r2SCAN meta-GGA run on AgIn₄F₁₂ (I4/mmm) finished: density of electronic states at εF = 0.075 per eV per atom
r2SCAN meta-GGA run on Zr4PdZn (I422) finished: reflectance dip wavelength = 460 nm, reflectivity at the bottom of the spectral dip = 52 %
r2SCAN meta-GGA run on SrRhPdSn2 (I-4m2) finished: Sr 4d contribution to N(EF) in states per eV per Sr atom = 0.41, Rh 4d contribution to N(EF) in states per eV per Rh atom = 0.95, Pd 4d contribution to N(EF) in states per eV per Pd atom = 0.33, Sn 5s contribution to N(EF) in states per eV per Sn atom = 0.046, Sn 5p contribution to N(EF) in states per eV per Sn atom = 0.47
r2SCAN meta-GGA run on Sr2Ag3Zn4Ga (P-4m2) finished: density of electronic states at εF = 0.46 per eV per atom
r2SCAN meta-GGA run on ZrNbMo (Imma) finished: unscreened free-carrier plasma energy ħω_p = 4.57 eV, smallest principal value of unscreened ħω_p = 4.29 eV, first (lowest) plasmon energy = 10.26 eV, −ε1/ε2 at 633 nm = 0.04, solar absorptance αs (opaque) = 35 %, visible transmittance T_vis at a film thickness of 10 nm = 12 %
r2SCAN meta-GGA run on BaRh₂GaP (I4mm) finished: gallium 4p occupation number per atom = 2.3, DOS-weighted average of E − EF over occupied Ga 4p states = -2.68 eV, phosphorus 3p occupation number per atom = 3.7, DOS-weighted average of E − EF over occupied P 3p states = -4.35 eV
r2SCAN+U run on β-Ni2As2O7 (C2/m) finished: conduction-band effective mass at 5° from the normal to the (001) plane = 0.36 m0, me* at 5° from a = 0.38 m0, electron effective mass me* along the b direction = 0.38 m0
r2SCAN meta-GGA run on PrCdGa (P-62m) finished: E_form = -0.60 eV atom⁻¹
HSE06 hybrid DFT run on NiSeO4 (Cmcm) finished: calculated energy gap = 4.45 eV
HSE06 hybrid DFT run on C₁₈H₁₅CrNO₃ (P-1) finished: calculated smallest direct gap = 3.98 eV, calculated band gap with SOC = 3.98 eV
r2SCAN meta-GGA run on LiAgSe (Fddd) finished: electron effective mass = 0.29 m0
r2SCAN+rVV10 shifted to the HSE06 gap run on C₄H₁₆Br₆N₂Sn (Pnnm) finished: index of refraction for a-polarized light (589 nm) = 1.79, refractive index at 589 nm for light polarized along b = 1.81, n (E ∥ c, λ = 589 nm) = 1.83
r2SCAN meta-GGA run on Ni₂Pt₈Cu (C2/m) finished: nickel site moment = 1.10 μ_B
r2SCAN+rVV10 run on Sr₂(C₂HO₄)₂(C₂O₄)·2H₂O (P2₁/c) finished: mean atomic volume = 10.7 Å³ per atom; vs measured: volume 10.95 Å³/atom (diffraction)
r2SCAN meta-GGA run on Zr₄CO (P2/m) finished: optical dielectric constant (real part, 633 nm) = 2.6, ε2 at 633 nm = 17
r2SCAN meta-GGA run on Ba₂Ag₅AmS₆ (C2/m) finished: Am-projected spin moment magnitude from a calculation with spin-orbit coupling = 5.68 μ_B, total spin magnetic moment with spin-orbit coupling = 5.84 μB per formula unit